{"formula": "NaCuFe2O4", "sg": "C2", "xc": "r2SCAN", "calculated minimum direct energy gap [eV]": 1.78}
{"formula": "tetragonal CrRbF3 perovskite", "case": "compare: mixture", "xc": "PBEsol", "volume calculated with the PBEsol functional [Å3/atom]": 15.11, "formation energy calculated with the PBEsol functional [eV/atom]": -2.441, "PBEsol max. site moment [μB]": 2.99}
{"formula": "CaGeF6", "sg": "R-3, rhombohedral", "xc": "r2SCAN", "cell volume per atom [Å3/atom]": 14}
{"formula": "Hg2MnMg", "sg": "Fm-3m, cubic", "xc": "r2SCAN", "calculated density [g/cm^3]": 10.38, "energy relative to the most stable decomposition products [meV per atom]": 24, "E_coh [eV/atom]": 1.56, "N(EF) [per eV per atom]": 0.31}
{"formula": "La2CeO5", "sg": "Pbam", "xc": "derived from the RPA on formation and cohesion (on PBEsol's orbitals)", "random-phase approximation (RPA) formation energy E_f normalized per O atom [eV]": -5.70}
{"formula": "BiGaIn4Ce2", "sg": "I4/mmm, tetragonal", "xc": "r2SCAN", "net magnetic moment μ [Bohr magnetons per atom]": 0.0}
{"formula": "Co4Rb3O8", "sg": "C2, monoclinic", "xc": "r2SCAN+U", "calculated density [g/cm^3]": 3.96, "energy relative to the most stable decomposition products [meV per atom]": 62}
{"formula": "Be3Co8Ti5", "sg": "Pm-3m, cubic", "xc": "r2SCAN", "formation energy per atom [eV/atom]": -0.3}
{"formula": "MnNaRb2O4", "sg": "P2_1/m, monoclinic", "xc": "PBE", "net magnetic moment μ [Bohr magnetons per atom]": 0.0}
{"formula": "Be2Ni3Hf", "sg": "Imma, orthorhombic", "xc": "r2SCAN", "calculated density [g/cm^3]": 9.24, "energy relative to the most stable decomposition products [meV per atom]": 4, "E_coh [eV/atom]": 5.12, "N(EF) [per eV per atom]": 0.41}
{"formula": "CsSnF3", "sg": "Pnma", "xc": "r2SCAN", "cell volume per atom [Å3/atom]": 22, "observed": "CsSnF3 (P21/c): volume = 22.72 Å³/atom (296 K, diffraction)"}
{"formula": "La5Sb3", "sg": "P6_3/mcm, hexagonal", "xc": "PBE", "calculated density [g/cm^3]": 6.66, "energy relative to the most stable decomposition products [meV per atom]": -2, "E_coh [eV/atom]": 4.66, "N(EF) [per eV per atom]": 1.24}
{"formula": "Al2ScGd", "sg": "Fm-3m, cubic", "xc": "r2SCAN", "cell volume per atom [Å3/atom]": 21}
{"formula": "BaCaTm2O5", "sg": "Cmcm", "xc": "PBE", "cell volume per atom [Å3/atom]": 15}
{"formula": "SnLa2Te3", "sg": "Pccm, orthorhombic", "xc": "HSEsol", "formation energy per atom [eV/atom]": -1.5}
{"formula": "Ru3UC", "sg": "Pm-3m, cubic", "xc": "r2SCAN+rVV10", "calculated density [g/cm^3]": 12.97, "E_coh [eV/atom]": 6.92, "N(EF) [per eV per atom]": 0.915}
{"formula": "Ca2BN5", "sg": "C2/m, monoclinic", "xc": "r2SCAN+rVV10", "net magnetic moment μ [Bohr magnetons per atom]": 0.0}
{"formula": "Co2NbMg", "sg": "Fm-3m, cubic", "xc": "r2SCAN", "maximum magnetic moment on an individual atom [μB]": 1.40, "spontaneous magnetization [T]": 0.00, "magnitude of the spin polarisation P at the Fermi energy [%]": 0.0, "FM stabilisation energy against the most favourable competing order [meV per magnetic atom]": -71}
{"formula": "RaTiO3", "sg": "Pma2", "xc": "r2SCANh", "formation energy per atom [eV/atom]": -3.2}
{"formula": "V5O11", "sg": "C2, monoclinic", "xc": "r2SCAN", "calculated density [g/cm^3]": 3.50, "energy relative to the most stable decomposition products [meV per atom]": 80, "E_coh [eV/atom]": 5.91, "N(EF) [per eV per atom]": 0.13}
{"formula": "PbPtYLi", "sg": "F-43m, cubic", "xc": "PBE", "net magnetic moment μ [Bohr magnetons per atom]": 0.0}
{"formula": "Fe3Co6S8", "sg": "R-3m, rhombohedral", "xc": "PBE", "calculated electronic band gap [eV]": 0.0}
{"formula": "Al2RuLi", "sg": "Fm-3m, cubic", "xc": "PBE", "net magnetic moment μ [Bohr magnetons per atom]": 0.0}
{"formula": "Be2CaN2", "sg": "P-3m1, trigonal", "xc": "HSE06", "net magnetic moment μ [Bohr magnetons per atom]": 0.0}